Calculated properties

We ran rSCAN on the zirconium sulfide ZrS in P4/nmm (-1.6% equibiaxial strain in (110)) (remark: doubtful) and found that its average electron speed at the Fermi level is 5.009 10⁵ m/s. When V4Mo2N3 in C2 is calculated with DFT (LDA), the volume per atom is 10.6 Å^3/atom. We ran mBEEF on the strontium titanium lead oxide Sr2TiPbO6 in Fm-3m and found that its calculated electronic band gap is 2.11 eV. We ran r²SCAN+D4 on ThLiNTe in R-3m and found that its orientationally averaged effective hole mass (harmonic average) is 0.615 m0. We ran HSEsol on KAuS3 in C2/c and found that its volume per atom is 26.5 Å^3/atom. When Ca2SrNAs in P4/mmm is calculated with DFT-HSE06, the lowest zone-center optical phonon frequency (negative if imaginary) is 36.03 cm⁻¹. When Ca3ZnN2O in P4/mmm is calculated with DFT-PBEsol, the volume per atom is 15.0 Å^3/atom. When the Hf-Zr-Hg compound HfZrHg2 in P4mm is calculated with MACE-MPA-0 (machine-learned potential), the lowest zone-center optical phonon frequency (negative if imaginary) is 78.74 cm⁻¹. When the Lu-Ti-Mn compound LuTi2Mn3 in P4/mmm is calculated with DFT-r2SCAN (remark: doubtful), the volume per atom is 17.2 Å^3/atom. When CaPdPtGa2 in I-4m2 is calculated with DFT-r2SCAN, the volume per atom is 18.6 Å^3/atom. We ran DFT-r2SCAN on YLaCu in Cmcm and found that its ΔEf is -0.06 eV atom⁻¹. When C3S2 in Cmce is calculated with HSE06+D3, the length of lattice vector a is 6.561 angstrom, the b lattice parameter is 5.295 angstrom, the lattice constant c is 13.47 angstrom, the D_calc is 1.421 g/cm^3, the mean nearest-neighbor separation is 1.380 angstrom and the shortest S nearest-neighbour distance is 1.542 angstrom. When HgZnSeTe in P3m1 (-1.5% equibiaxial strain in (001)) is calculated with B1WC, the calculated smallest direct gap is 0.407 eV. When the magnesium zinc fluoride MgZn3F8 in Immm is calculated with DFT-HSE06 (remark: doubtful: it includes the strain energy of another functional's geometry), the ΔEf is -2.79 eV atom⁻¹. We ran DFT-PBEsol on Ca2SiF8 in C2/m and found that its lowest zone-center optical phonon frequency (negative if imaginary) is 98.40 cm⁻¹, its ⟨ε∞⟩ is 2.184 and its long-wavelength refractive index n∞ averaged over polarisation directions is 1.478. When SnGe3S8 in P1 is calculated with DFT-r2SCAN (remark: doubtful), the average electron effective mass is 0.52 m0. We ran DFT-r2SCAN on Al2In2NP3 in Pmm2 (uniaxial strain ε = -3% along [010]) and found that its volume per atom is 19.7 Å^3/atom. Experiment gives LaNi4Al (P6/mmm) a formation enthalpy of -58.6 kcal/mol (aluminum solution calorimetry). When LaNi4Al in Cmmm is calculated with DFT (LDA), the ΔEf is -0.48 eV atom⁻¹. We ran DFT-HSE06 on V3Ti3C5N in P4/mmm and found that its ΔEf is -0.87 eV atom⁻¹. In experiments on unstrained SiO2 (P41212), the highest zone-centre phonon is 1196 cm⁻¹ (powder, infrared spectroscopy). We ran DFT-r2SCAN on α-cristobalite SiO2 in P41212 (uniaxial strain ε = +1% along [001]) (remark: without LO-TO splitting) and found that its highest phonon wavenumber at q = 0 (without LO–TO splitting) is 1204 cm⁻¹. Experiment gives unstrained InAgTe2 (chalcopyrite, I-42d) a band gap of 0.95 eV (thermal gap at 0 K). When chalcopyrite InAgTe2 (-2.4% equibiaxial strain in (100)) is calculated with GW (G₀W₀@HSE06), the calculated electronic band gap is 1.10 eV. When GaSiP in R3m is calculated with PET-OMAD-S (machine-learned potential), the compression modulus is 80 GPa. We ran PET-OMAD-S (machine-learned potential) on Cd4SeTe3 in Pm (-0.5% equibiaxial strain in (001)) and found that its E(ε) − E(0) is 0.291 meV/atom and its average in-plane normal stress (+ tensile, − compressive) is -0.292 GPa. We ran DFT-r2SCAN on the Au-Pd compound AuPd4 in I4/mmm and found that its density of states within about 0.2 eV of the Fermi energy is 1.206 states/eV per atom. We ran DFT-PBEsol on the potassium palladium platinum sulfide K4PdPtS4 in Cm and found that its compression modulus is 37 GPa. When the Hf-Zr-Cu compound HfZr2Cu in P4/mmm is calculated with sX-LDA, the density of states within about 0.2 eV of the Fermi energy is 0.737 states/eV per atom and the average electron speed at the Fermi level is 3.224 10⁵ m/s. We ran HISS on AgSb3S6 in C2/m and found that its lowest zone-center optical phonon frequency (negative if imaginary) is 21.77 cm⁻¹. We ran DFT-r2SCAN on Si7C in Cm and found that its volume per atom is 17.4 Å^3/atom. We ran r²SCAN+rVV10 on Sn2Sb2STe4 in P-3m1 (remark: doubtful: the gap is so narrow that the bands may be inverted) and found that its orientationally averaged effective hole mass (harmonic average) is 0.079 m0. When the sodium aluminum hafnium oxide NaAlHfO4 in I-4 is calculated with TM, the orientationally averaged effective hole mass (harmonic average) is 3.561 m0. When cubic double perovskite MnSr2TeO6 is calculated with PET-OMat-S (machine-learned potential) (remark: not the ground state), the compression modulus is 114 GPa. When La3SbTe2 in Immm is calculated with DFT-r2SCAN, the volume per atom is 34.6 Å^3/atom.